Computed values

Task: estimate the HSE result for AcVO₄ (actinium vanadium oxide) in I4₁/amd.
Answer: computed minimum vertical gap between the valence and conduction bands 4.75 eV

Task: estimate the HSE result for AsSe2 in C2.
Answer: computed minimum vertical gap between the valence and conduction bands 1.87 eV and computed energy gap including spin-orbit interaction 1.72 eV

Task: estimate the HSE result for BaSr₂O₃ (barium strontium oxide) in P3̄m1.
Answer: computed minimum vertical gap between the valence and conduction bands 4.17 eV, computed energy gap including spin-orbit interaction 4.12 eV, density ρ 5.42 g cm⁻³ and E_hull (compound itself excluded from the hull) 20 meV/atom

Task: estimate the HSE result for CsTeSe₃ in P2₁/c.
Answer: computed minimum vertical gap between the valence and conduction bands 1.62 eV

Q: What does HSE give for Sc₂Zr₅O₁₃ (scandium zirconium oxide) in R3?
A: The computed minimum vertical gap between the valence and conduction bands is 5.58 eV and the computed energy gap including spin-orbit interaction is 5.57 eV.

Q: What does HSE give for Lu₂Si₂O₇ in P4₃2₁2?
A: The computed minimum vertical gap between the valence and conduction bands is 7.14 eV.
In the lab, Lu2Si2O7 (C2/m) shows an optical gap of 7.15 eV (10 K, exciton peak in synchrotron VUV luminescence excitation).

Task: estimate the HSE result for Zn₂Sc₂O₅ (zinc scandium oxide) in R3m.
Answer: computed minimum vertical gap between the valence and conduction bands 4.25 eV, density ρ 4.54 g cm⁻³ and E_hull (compound itself excluded from the hull) 100 meV/atom

Q: What does r2SCAN+U+rVV10 give for MnFeCl₄ (manganese iron chloride) in R3̄m?
A: The computed minimum vertical gap between the valence and conduction bands is 2.72 eV.